DFT results

We ran r2SCAN meta-GGA on yttrium orthoscandate (YScO3) (R-3c) and found that its mean atomic volume is 12.5 A^3/atom.
When ScAlN2 (P3m1) is calculated with RPBE, the mean atomic volume is 12.8 A^3/atom.
We ran PBE+D3 on BiSb3Se4Te2 (Pm) and found that its mean atomic volume is 30.1 A^3/atom.
We ran DFT (PBE) on δ′-NbN (P63/mmc) and found that its mean atomic volume is 10.8 A^3/atom. Measurements on it find a volume of 10.55 Å³/atom (diffraction).
When K2SbNbO6 (Fm-3m) is calculated with DFT (PBEsol), the mean atomic volume is 12.5 A^3/atom.
When MnCoNi6 (P4/mmm) (under uniaxial strain of +1.5% in the [001] direction) is calculated with MEAM (force field), the mean atomic volume is 11.2 A^3/atom.
We ran WC on Li13Sn5 (P-3m1) (at 9 GPa) and found that its mean atomic volume is 14.7 A^3/atom. Measurements on Li13Sn5 (P-3m1) at ambient pressure find a volume of 18.20 Å³/atom (diffraction).
We ran DFT (PBE) on ordered Sn0.5Ge0.5Se2 (I-4) (+1.5% isotropic strain within the (001) plane) and found that its mean atomic volume is 32.5 A^3/atom.
We ran rSCAN on Cu2ScAlO4 (P-3m1) and found that its mean atomic volume is 11.3 A^3/atom.
We ran rev-vdW-DF2 on WNbSe2Te2 (P3m1) and found that its mean atomic volume is 23.7 A^3/atom.
When ordered ScGa0.5Al0.5O3 (R3) (pressure: 10 GPa) is calculated with SevenNet-l3i5 (machine-learned potential), the mean atomic volume is 10.0 A^3/atom.
We ran DFT (PBEsol) on InAl2P3 (I-4m2) and found that its mean atomic volume is 22.0 A^3/atom.
We ran r2SCAN meta-GGA on LaFe3B4O12 (R32) (+1.5% isotropic strain within the (0001) plane) (remark: not the ground state) and found that its mean atomic volume is 10.4 A^3/atom. In the lab, unstrained LaFe3B4O12 (R32) shows a volume of 10.09 Å³/atom (diffraction).
When trilithium nitride (Li3N) (P6/mmm) (-1% isotropic strain within the (0001) plane) is calculated with MACE-MPA-0 (machine-learned potential), the mean atomic volume is 10.7 A^3/atom. As measured, unstrained Li3N (P6/mmm) has a volume of 11.36 Å³/atom (diffraction).
When ordered Sc0.5In0.25Al0.25N (P4/mmm) is calculated with DFT (PBEsol), the mean atomic volume is 11.0 A^3/atom.
We ran GFN1-xTB (tight binding) on Ga3ScO6 (R3) and found that its mean atomic volume is 10.1 A^3/atom.
We ran DFT (PBE) on Sn2Si6C7Ge (P3m1) (+0.8% isotropic strain within the (0001) plane) and found that its mean atomic volume is 13.2 A^3/atom.
When ordered PbZr0.5Ti0.5O3 (P4/mmm) (pressure: 12 GPa) is calculated with SevenNet-0 (machine-learned potential), the mean atomic volume is 12.9 A^3/atom.
We ran SevenNet-l3i5 (machine-learned potential) on CoPtNi2Si4 (Pm) (under uniaxial strain of -1% in the [001] direction) and found that its mean atomic volume is 12.8 A^3/atom.
We ran DFT (PBE) on alpha-quartz silicon(IV) oxide (P3121) and found that its mean atomic volume is 12.6 A^3/atom. Measurements on it find a volume of 13.03 Å³/atom (diffraction).
When Rb2PtS2 (Immm) (under uniaxial strain of -2.4% in the [100] direction) is calculated with DFT (PBE), the mean atomic volume is 26.9 A^3/atom. Experiment gives unstrained Rb2PtS2 (Immm) a volume of 26.33 Å³/atom (diffraction).
When Ir2CoAl3 (C2/m) (-1.2% uniaxial strain along [010]) is calculated with SevenNet-0 (machine-learned potential), the mean atomic volume is 13.1 A^3/atom.
When LaIn2N3 (P-3m1) (33% unlike-species pairs, P3m1 ordering) is calculated with PET-OMAD-S (machine-learned potential), the mean atomic volume is 14.2 A^3/atom.
We ran MACE-MPA-0 (machine-learned potential) on PbB2GeO6 (R-3) and found that its mean atomic volume is 11.4 A^3/atom.
We ran PET-OMAD-S+D3(BJ) (machine-learned potential) on SbInSe2Te (R3m) and found that its mean atomic volume is 25.5 A^3/atom.
When Cs3La3Si2Cl4 (Cc) is calculated with r2SCAN meta-GGA, the mean atomic volume is 38.5 A^3/atom.
When GeSi2N4 (R3m) is calculated with DFT (PBEsol), the mean atomic volume is 8.9 A^3/atom.
When ordered In0.25Ga0.25Al0.5P (R3m) (under uniaxial strain of +1.5% in the [0001] direction) is calculated with DFT (PBEsol), the mean atomic volume is 21.7 A^3/atom.
When MgHf2O5 (Cmcm) (+0.5% biaxial strain in the (010) plane) is calculated with DFT (PBEsol), the mean atomic volume is 13.1 A^3/atom.
We ran PET-OMAD-S (machine-learned potential) on Al4AsPN2 (P-42m) and found that its mean atomic volume is 15.2 A^3/atom.
We ran PET-OMAD-S+D3(BJ) (machine-learned potential) on GaB2AsSb2 (Imm2) and found that its mean atomic volume is 18.7 A^3/atom.
We ran rigid-ion Morse (force field) on ZnSc2O4 (Fd-3m) (-1% isotropic strain within the (001) plane) and found that its mean atomic volume is 11.7 A^3/atom.